Calculated properties

With r2SCAN + spin-orbit coupling, we obtain for BaCaAgBi [F-43m] a SOC-corrected r2SCAN band gap of 0.10 eV.

With r2SCAN + spin-orbit coupling, we obtain for KLi12Na2O16RbSi4 [I4/m] a SOC-corrected r2SCAN band gap of 5.67 eV.

With r2SCAN + spin-orbit coupling, we obtain for AgK3Se8Sn3 [P4/nbm] a SOC-corrected r2SCAN band gap of 1.43 eV. As measured, it has a band gap of 1.8 eV.

Calculations on AlHSiSr [P3m1] with r2SCAN + spin-orbit coupling yield a SOC-corrected r2SCAN band gap of 0.89 eV. When it is measured, the optical gap is 0.63 eV (at an unstated temperature, by optical absorption).

With r2SCAN + spin-orbit coupling, we obtain for O7Si2SrTi [Cmcm] a SOC-corrected r2SCAN band gap of 4.25 eV.

With r2SCAN + spin-orbit coupling, we obtain for ordered MgBr0.5Cl1.5 [R-3m] a SOC-corrected r2SCAN band gap of 5.97 eV.

With r2SCAN + spin-orbit coupling, we obtain for C17H16ClNO [P2_1] a SOC-corrected r2SCAN band gap of 3.24 eV.

With r2SCAN + spin-orbit coupling, we obtain for Li4CaB10O16(OH)4 [Pnc2] a SOC-corrected r2SCAN band gap of 5.62 eV.

Calculations on C2H5KN3O3PS2 [P-1] with r2SCAN + spin-orbit coupling yield a SOC-corrected r2SCAN band gap of 3.87 eV.

With r2SCAN + spin-orbit coupling, we obtain for Cs2Na3O4Tl [P2_1/c] a SOC-corrected r2SCAN band gap of 2.04 eV.

Calculations on C9H18N2O4 [P2_1] with r2SCAN + spin-orbit coupling yield a SOC-corrected r2SCAN band gap of 5.02 eV.

Calculations on C20H30N2O6P2 [P-1] with r2SCAN + spin-orbit coupling yield a SOC-corrected r2SCAN band gap of 3.63 eV.

With r2SCAN + spin-orbit coupling, we obtain for CuKSe [P6_3/mmc] a SOC-corrected r2SCAN band gap of 0.60 eV.

Calculations on H3O7UV [P2_1/c] with r2SCAN + spin-orbit coupling yield a SOC-corrected r2SCAN band gap of 2.10 eV.

With r2SCAN + spin-orbit coupling, we obtain for Hg2Ta2O7 [Fd-3m] a SOC-corrected r2SCAN band gap of 0.98 eV. When it is measured, the band gap is 1.8 eV (n-type electrode).

With r2SCAN + spin-orbit coupling, we obtain for C10H10Cl6OZr [P-1] a SOC-corrected r2SCAN band gap of 2.98 eV.

With r2SCAN + spin-orbit coupling, we obtain for S4Sc2Zn [Pnma] a SOC-corrected r2SCAN band gap of 1.96 eV. Experimentally, S4Sc2Zn (Fd-3m) has a band gap of 2.07 eV (powder, diffuse reflectance).

With r2SCAN + spin-orbit coupling, we obtain for CdCuRbS2 [Cmme] a SOC-corrected r2SCAN band gap of 2.33 eV.

Calculations on Cs6BrCl5 [C2/m] with r2SCAN + spin-orbit coupling yield a SOC-corrected r2SCAN band gap of 5.21 eV.

Calculations on Cl5KZn2 [P2_1/m] with r2SCAN + spin-orbit coupling yield a SOC-corrected r2SCAN band gap of 4.89 eV.

Calculations on F9K3Li2Pt [P-3m1] with r2SCAN + spin-orbit coupling yield a SOC-corrected r2SCAN band gap of 2.97 eV.

Calculations on hilgardite-1A (Ca2B5O9Cl·H2O) [P1] with r2SCAN + spin-orbit coupling yield a SOC-corrected r2SCAN band gap of 5.80 eV.

Calculations on C18H14ClP [P-1] with r2SCAN + spin-orbit coupling yield a SOC-corrected r2SCAN band gap of 3.42 eV.

Calculations on C5H5N5 [P2_1/c] with r2SCAN + spin-orbit coupling yield a SOC-corrected r2SCAN band gap of 4.22 eV.